hexagonal MoBr$_{3}$ in #193 by r²SCAN+rVV10 -> volume 28.7 Å³/atom; vs experiment: MoBr3 (Pmmn): volume = 28.53 Å³/atom (diffraction)
tetragonal RbNbOCl$_{4}$ in #75 by r²SCAN -> shear modulus 12 GPa, Young's modulus 29 GPa
monoclinic Ag$_{2}$PdCl$_{4}$ in #12 by HSEsol -> calculated band gap 1.94 eV
tetragonal BaGa$_{2}$As$_{2}$ in #139 by r²SCAN -> density 5.61 g/cm³, energy above competing phases 233 meV/atom, cohesive energy 3.27 eV/atom, states at Fermi level 0.30 per eV per atom; vs experiment: BaGa2As2 (phase not stated): density = 5.53 g/cm³ (200 K, calculated from X-ray cell)
orthorhombic Pd$_{6}$PtHg$_{2}$Tl in #65 by r²SCAN -> bulk modulus 151 GPa
monoclinic NaAg$_{3}$Te$_{2}$ in #4 by GGA-PBE -> density 6.72 g/cm³, energy above competing phases 38 meV/atom, cohesive energy 2.52 eV/atom, states at Fermi level 0.006 per eV per atom
PbC6Cl2 in R-3m by r²SCAN+rVV10 -> energy of formation -0.44 eV/atom
NiAs-type NiSb by GGA-PBE -> net moment 0.00 μB/atom
TiVSe2I2 in Imm2 by r²SCAN+rVV10 -> density 5.35 g/cm³, energy above competing phases 15 meV/atom, cohesive energy 4.09 eV/atom
monoclinic HfBr$_{4}$ in #13, treated as non-magnetic by GGA-PBE -> volume 41.8 Å³/atom
rhombohedral Ti$_{2}$Ni$_{2}$Be$_{15}$ in #166 by r²SCAN -> energy of formation -0.26 eV/atom
RbU2O6 in Pmc21 by r²SCAN -> shear modulus 36.4 GPa, Young's modulus 90.4 GPa
cubic CsPdF$_{3}$ in #221 by HSE -> volume 17.0 Å³/atom
orthorhombic Cs$_{3}$NbSn$_{5}$ in #63 by r²SCAN -> net moment 0.00 μB/atom
BiTi8O7 in Cmmm by r²SCAN -> volume 12.4 Å³/atom
cubic WXe$_{2}$Cl$_{6}$ in #225 by r²SCAN+rVV10 -> shear modulus 1 GPa, Young's modulus 3 GPa
Cs2BiInBr6 in P21/c by HSEsol -> energy of formation -1.28 eV/atom
C14 Mo$_{2}$Co$_{3}$Si by r²SCAN -> density 9.22 g/cm³, energy above competing phases 28 meV/atom, cohesive energy 5.20 eV/atom, states at Fermi level 1.00 per eV per atom
tetragonal Fe$_{3}$Co$_{3}$Si$_{2}$ in #115, transition: Curie by PBE linear response, mean field -> mean-field Curie temperature by linear response 1679 K
K2BiTaO6 in R-3m by r²SCAN -> energy of formation -2.07 eV/atom
CaC2O5 in Cc by r²SCAN -> net moment 0.00 μB/atom
cubic ordered CuI$_{0.75}$Br$_{0.25}$ in #215 by r²SCAN+rVV10 -> density 5.79 g/cm³, energy above competing phases 39 meV/atom, cohesive energy 2.99 eV/atom
orthorhombic RbMnCl$_{3}$ in #74 by r²SCAN+U -> net moment 0.00 μB/atom
hexagonal Be$_{3}$Mo$_{4}$S$_{11}$ in #174 by HSE -> calculated least direct gap 2.42 eV
tetragonal CuBe$_{2}$AlSe$_{4}$ in #121 by r²SCAN -> energy of formation -0.82 eV/atom
monoclinic GdAgCuI$_{5}$ in #5 by r²SCAN -> calculated band gap 1.42 eV
pyrite-type NiS2 in Pa-3 by r²SCAN -> spin polarisation of a current along its best direction 0.0 %, largest altermagnetic splitting 0.00 eV, mean altermagnetic splitting 0.000 eV, lead of the best altermagnetic order over the best other -12.6 meV per magnetic atom
monoclinic SrC$_{2}$O$_{2}$N$_{2}$ in #5 by r²SCAN+rVV10 -> density 3.49 g/cm³, cohesive energy 6.00 eV/atom
rocksalt SrO by HSEsol -> energy of formation -2.86 eV/atom; vs experiment: formation enthalpy = -592 kJ/mol (NaCl type, 298 K)
rhombohedral NiAl$_{2}$GeO$_{6}$ in #146 by r²SCAN (remark: the magnetic order is undecided) -> net moment 0.00 μB/atom
Ca2PdBe3 in R-3m by r²SCAN -> volume 16.4 Å³/atom
Lu$_{2}$MgS$_{4}$ thiospinel by GGA-PBE -> volume 23.8 Å³/atom; vs experiment: volume = 23.44 Å³/atom (diffraction)